Simulation summary

MgCoSb in F-43m; PBEsol; N(E) within ~0.2 eV of EF 0.889 states/eV per atom; average Fermi velocity 4.488 10⁵ m/s; Voigt–Reuss–Hill shear modulus 47.38 GPa; polycrystalline Young's modulus (Hill) 122.5 GPa; c11 168.5 GPa; c12 63.84 GPa
CGeSi6 in Amm2; MS2; N(E) within ~0.2 eV of EF 0.049 states/eV per atom
Ba2AgMg in Amm2; PBEsol; atomic volume 37.9 Å3/atom
Nb5Cr in Cmmm; r2SCAN-L (remark: doubtful: the average over energy may be far from the value at the Fermi level itself, and can even change the other way); N(E) within ~0.2 eV of EF 1.286 states/eV per atom
rutile iridium(IV) oxide, +2% strain along the [100] axis, no transverse cell relaxation; PBEsol; electrical resistivity at 300 K 8.5 μΩ·cm [expt.: unstrained IrO2 (rutile, P42/mnm): resistivity = 49 μΩ cm (300 K)]
MgPdO3 in R-3; HSE06; theoretical electronic band gap 3.39 eV
kesterite-type Ag2ZnGeS4, using the Ag2ZnSiS4 cell parameters; HSE06; theoretical electronic band gap 2.25 eV [expt.: unstrained Ag2ZnGeS4 (tetragonal, I-42m): band gap = 2.5 eV]
HfPt2Ni in P4/mmm; r2SCAN; lowest optical phonon frequency at Γ (imaginary shown as negative) 102.2 1/cm; basal-plane ρe-ph at 300 K 9.893 μΩ·cm; phonon-limited resistivity along the c axis at 300 K 8.638 μΩ·cm; electron-phonon coupling parameter 0.043; electron mean free path at 300 K 82.29 nm
IrPt3 in I4/mmm; LDA+SOC (remark: doubtful: it includes the strain energy of another functional's geometry); formation energy per atom 0.08 eV atom⁻¹
CsLiZnS2 in I-4m2; r2SCAN; theoretical Eg^dir 3.186 eV
Ti4ZnInN2 in P-6m2; PBEsol; electrical resistivity at 300 K 71.3 μΩ·cm
Rh4Ga3Ge in P4/mmm; PBEsol; formation energy per atom -0.62 eV atom⁻¹
rhombohedral perovskite lanthanum aluminium oxide, ε_[1-100] = +1.2%, uniaxial; PBEsol; lowest optical phonon frequency at Γ (imaginary shown as negative) 29.10 1/cm; lattice thermal conductivity at 300 K, averaged over x, y and z 8.211 W m⁻¹ K⁻¹; phonon thermal conductivity κph in the plane normal to c at 300 K 7.811 W m⁻¹ K⁻¹; lattice thermal conductivity parallel to c (300 K) 9.009 W m⁻¹ K⁻¹; average κL at 300 K (isotopically pure) 8.217 W m⁻¹ K⁻¹ [expt.: unstrained LaAlO3 (R-3c): thermal conductivity = 11.5 W/(m K) (295 K, dc heated bar)]
Ti3MoNi2 in P4/mmm; HSE06; N(E) within ~0.2 eV of EF 0.695 states/eV per atom
Zr2InAl in P4/mmm, (100) in-plane biaxial strain of +0.5%; PET-MAD-S 1.6 (machine-learned potential) (remark: without LO-TO splitting); highest optical phonon frequency at Γ 306 1/cm
In4GaP2Sb3 in R3m, +2.4% biaxial strain in (0001), no Poisson relaxation; PBEsol (remark: without LO-TO splitting); highest optical phonon frequency at Γ 293 1/cm
Na2CsNbO4 in I-42m, -3% biaxial strain in the (001) plane; BLYP+D3(BJ); total energy per atom referenced to zero strain 10.15 meV atom⁻¹; average in-plane stress (tensile positive) -3.088 GPa
ScAl in P2_1/m; LDA; N(E) within ~0.4 eV of EF 1.012 states/eV per atom
SnMoS4 in Cm; r2SCAN+rVV10; density ρ 4.620 g/cm^3; mean nearest-neighbour distance 2.448 Å; lattice parameter along the a axis 11.96 Å; lattice constant b 3.373 Å; c lattice constant 6.189 Å; cell angle beta (conventional cell) 99.08 degrees
Pt2CuAl5 in Pm; PBEsol; Debye temperature ΘD from the average sound velocity 329.1 K
V6IrAl in Pm-3; HSE06; lowest optical phonon frequency at Γ (imaginary shown as negative) 142.9 1/cm
Sr4InGa5Si2 in Imm2, on the lattice of Ba4InGa5Si2; HSE06; theoretical electronic band gap 0.00 eV
Na2SnGeI6 in R3; HSE06; c33 7.36 GPa; c44 4.25 GPa; VRH Poisson's ratio 0.227; isotropic aggregate VP 1.569 km s⁻¹; polycrystalline transverse sound velocity 0.933 km s⁻¹; Debye temperature ΘD from the average sound velocity 88.63 K
La2TiTe in R-3m; HSE06 (remark: not the ground state; doubtful); formation energy per atom -0.62 eV atom⁻¹